γ-TiCu (space group P4/nmm, #129), (100) face, 10.9 Å thick film by EAM (force field) -> γ_surf 1.69 J/m2
TiRuGe (space group P4/nmm), (001) surface, 6.1 Å film by PBE (remark: doubtful: it includes the strain energy of another functional's geometry) -> γ_surf 0.91 J/m2
TaC (space group P6₃mc, #186), neutral carbon monovacancy (V(C)) (site 2 of 2), tantalum-rich, 32 atoms/cell by PBEsol -> E_f 1.45 eV
ZrTi4N5 (space group I4/m), neutral N vacancy (next to 5 Ti and 1 Zr), 30-atom cell, from the pure elements by r2SCAN -> E_f 3.19 eV
zincblende AlAs, (110) face, 8.1 Å thick film by HSE06@PBE -> electron affinity (EA) 3.90 eV [experimental value: AlAs (zincblende, F-43m): electron affinity = 3.5 eV (298 K)]
pyrite IrO₂, (110) face, 3.4 Å thick film by PBE (remark: doubtful: it includes the strain energy of another functional's geometry) -> γ_surf 1.80 J/m2
BaSc₄Si₃ (space group P4/mmm, #123), neutral silicon monovacancy (V(Si)) (5-fold site), 32-atom supercell, referenced to the pure elements by r2SCAN -> E_f 2.71 eV
VAuZn₂ (space group P4/mmm, #123), (110) face, 7.7 Å thick film by PBE (remark: doubtful: it includes the strain energy of another functional's geometry) -> γ_surf 1.19 J/m2
SnGe₂N₄ (space group Cc, #9), iron atom occupying a germanium lattice site (Fe(Ge)) (site 2 of 2), 12.5% Fe doping by WC -> net magnetic moment of the simulation cell (spin only) 4 μB, max. atomic spin moment m_s 3.438 μB
LuIn₃ (space group Pm3̄m, #221), (111) face, 5.2 Å thick film by PBE (remark: doubtful: it includes the strain energy of another functional's geometry) -> γ_surf 0.70 J/m2
Ta3V2C5 (space group Immm) by PBEsol -> formation energy from the elements -0.58 eV atom⁻¹
pyrite-type SnO₂ (space group Pa3̄, #205) by LDA -> incompressibility 214 GPa [experimental value: bulk modulus = 252 GPa (powder, multi-anvil X-ray diffraction)]
CoNiSi₄, (100) thin film, ~8 Å thick ({110} of the parent cubic lattice), outermost Co replaced by Ru by PBEsol -> N(E) within ~0.2 eV of E_F 0.450 states/eV per atom
LuF₃ (space group P3̄m1, #164), (112̄0) face, 3.9 Å thick film by PBE -> mean distance to the closest neighbouring atom 2.130 Å, slab thickness d between the centres of the outermost atoms 2.637 Å, minimum distance between any two atoms 2.126 Å
In₂O₃ (space group R3m, #160), neutral oxygen monovacancy (V(O)) (site 2 of 3), oxygen-rich, 35 atoms/cell by r2SCAN -> E_f 3.54 eV
Be₃ZnO₄ (space group Amm2, #38) by MACE-MPA-0 (machine-learned potential) -> formation energy from the elements -2.43 eV atom⁻¹
BaPb (space group P2₁/m, #11) by PET-OMat-S (machine-learned potential) -> V/N 43.0 Å3/atom
Au₂Ag₇In₃ (space group Amm2, #38) by PET-MAD-S 1.6 (machine-learned potential) -> incompressibility 74 GPa
ordered SrHf₀.₅Ti₀.₅O₃ (space group P4/mmm, #123) by SevenNet-l3i5 (machine-learned potential) -> V/N 13.2 Å3/atom
MnSe (space group Fm3̄m, #225), (001) face, 10.2 Å thick film by LDA -> γ_surf 0.47 J/m2
Li₂AuP (space group P3̄m1, #164), neutral gold monovacancy (V(Au)), (0001) biaxial strain ε = +1.2% (indexed on the ordered crystal's axes), 72 atoms per cell, elemental reference states by TPSS (remark: doubtful: it includes the strain energy of another functional's geometry) -> E_f 0.20 eV
TiNiSi₄ (space group P4/mmm, #123), copper atom occupying a nickel lattice site (Cu(Ni)), 1/4 substitution by PBEsol -> substitution energy E_sub 1.48 eV
LaRe2SiC (space group Cmcm) by PBE -> mass per unit volume 11.04 g/cm3, mean distance to the closest neighbouring atom 2.248 Å, cell parameter a 4.085 Å, b-axis length 11.00 Å, lattice parameter c 7.382 Å, La–neighbour distance averaged over the 4 closest atoms 2.793 Å
HfMnGe (space group P6̄2m, #189), (101̄0) face, 11.3 Å thick film by PBEsol -> vacuum work function 3.82 eV
CaMnSi (space group P4/nmm), Ge substituting for Si, 1 in 8 by LDA -> N(E) within ~0.4 eV of E_F 0.720 states/eV per atom, spin polarization near E_F -23.75 %, net magnetic moment of the simulation cell (spin only) 16.8 μB, max. atomic spin moment m_s 2.449 μB
w-BN, (112̄0) face, 8.9 Å thick film by non-SCC DFTB+LJ (tight binding) -> calculated minimum vertical band gap 4.684 eV [experimental value: BN (hexagonal (h-BN), P63/mmc): smallest direct gap = 6.4 eV (film, 300 K, photocurrent spectroscopy)]
ScInO₃ (space group R32, #155), neutral indium monovacancy (V(In)), cell size N_atoms = 40 by PBEsol -> net magnetic moment of the simulation cell (spin only) 2.998 μB, max. atomic spin moment m_s 0.401 μB
SnWTe₄ (space group P6̄m2, #187), indium atom occupying a tin lattice site (In(Sn)), 1/4 substitution by rev-vdW-DF2 -> cell parameter a 3.580 Å, lattice parameter c 15.10 Å, average bond length at the dopant site (6 nearest neighbors) 3.121 Å, relative change in volume per atom -0.005 %
MnFe₂Ni₉ (space group P3̄m1, #164), (0001) face, 6.1 Å thick film by MEAM (force field) -> γ_surf 1.82 J/m2
ordered Mg₀.₅Cd₀.₂₅Zn₀.₂₅O (space group P4mm, #99), (110) face, 4.4 Å thick film by PBE -> mean distance to the closest neighbouring atom 2.099 Å, slab thickness d between the centres of the outermost atoms 2.478 Å, minimum distance between any two atoms 2.050 Å
YSc₄N₅ (space group C2/m, #12), (100) face, 9.3 Å thick film by PBEsol -> electron affinity (EA) 3.21 eV
ordered Ta₀.₅Nb₀.₅Ru (space group P4/mmm, #123), (110) face, 4.3 Å thick film by PBE -> N(E) within ~0.2 eV of E_F 1.179 states/eV per atom